{"formula": "HfNi₃Cu₂", "sg": "R3m, No. 160", "xc": "r²SCAN", "calculated band gap [eV]": 0.00}
{"formula": "CuMg₂InTe₄", "sg": "I-42m, No. 121", "xc": "HSE", "calculated band gap [eV]": 1.76}
{"formula": "CoGe₃As₆", "sg": "P-31m, No. 162", "case": "treated as non-magnetic", "xc": "r²SCAN", "calculated band gap [eV]": 0.00}
{"formula": "BiRhTeO₆", "sg": "P-31c, No. 163", "xc": "HSE", "calculated band gap [eV]": 2.59}
{"formula": "CaNd₂Al₂O₇", "sg": "I4/mmm, No. 139", "xc": "HSE", "remark": "4f levels left out", "calculated band gap [eV]": 4.60}
{"formula": "CdBe₇Ge₇SiN₁₆", "sg": "P1, No. 1", "xc": "r²SCANh", "calculated band gap [eV]": 4.69}
{"formula": "SnOF₂", "sg": "C2/c, No. 15", "xc": "HSE", "calculated band gap [eV]": 3.65}
{"formula": "CaLa₂Co₂ThO₈", "sg": "P4/mmm, No. 123", "xc": "HSE", "calculated band gap [eV]": 2.94}
{"formula": "TeO₂", "sg": "P4₁2₁2, No. 92", "xc": "HSE", "calculated band gap [eV]": 3.53, "measured": "TeO2 (amorphous): optical gap = 3.79 eV (bulk glass)"}
{"formula": "Ti3Tc23Si3", "sg": "R3m", "xc": "r²SCAN", "calculated band gap [eV]": 0.00}
{"formula": "ScMo(PO4)3", "sg": "R-3", "xc": "HSE", "calculated band gap [eV]": 2.96}
{"formula": "Li₄TaSb₁₁O₃₂", "sg": "Fmmm, No. 69", "xc": "HSE", "calculated band gap [eV]": 2.69}
{"formula": "Sr₂SnO₄", "sg": "P4₂/ncm, No. 138", "xc": "HSE", "calculated band gap [eV]": 4.64, "measured": "Sr2SnO4 (Cmce): optical gap = 4.6 eV (roughly, at an unstated temperature, by optical absorption)"}
{"formula": "Cs₆Ta₅NbBrF₃₅", "sg": "P1, No. 1", "xc": "DD-r²SCANH with spin-orbit coupling", "calculated band gap [eV]": 7.41}
{"formula": "CeTh6HfO16", "sg": "F-43m", "xc": "DD-r²SCANH with spin-orbit coupling", "calculated band gap [eV]": 3.95}
{"formula": "NaLi₂Ga₄SbTe₆", "sg": "P1, No. 1", "xc": "HSE", "calculated band gap [eV]": 1.86}
{"formula": "FrSiON", "sg": "Cmce, No. 64", "xc": "HSE", "calculated band gap [eV]": 2.86}
{"formula": "Cs₂GeSe₃", "sg": "P2₁/c, No. 14", "xc": "r²SCAN+rVV10", "calculated band gap [eV]": 2.07}
{"formula": "Ni₂Cu₄C", "sg": "P-3m1, No. 164", "xc": "r²SCAN", "calculated band gap [eV]": 0.00}
{"formula": "β-AuSe", "sg": "C2/m", "case": "start: HSE06", "xc": "GW (G0W0 from HSE06)", "calculated band gap [eV]": 0.43, "measured": "band gap = 0.7 eV (β, bulk)"}
{"formula": "Na₃CuAl₄O₈", "sg": "P1, No. 1", "xc": "HSE", "calculated band gap [eV]": 3.21}
{"formula": "BaGa₄O₇", "sg": "P6₃/m, No. 176", "case": "start: r²SCAN", "xc": "GW (G0W0 from r²SCAN)", "calculated band gap [eV]": 5.62}
{"formula": "ordered Mg₀.₅Zn₀.₅S", "sg": "I-42d, No. 122", "xc": "HSE", "calculated band gap [eV]": 3.98}
{"formula": "HfTa3N6", "sg": "P21/m", "xc": "r²SCAN", "calculated band gap [eV]": 0.00}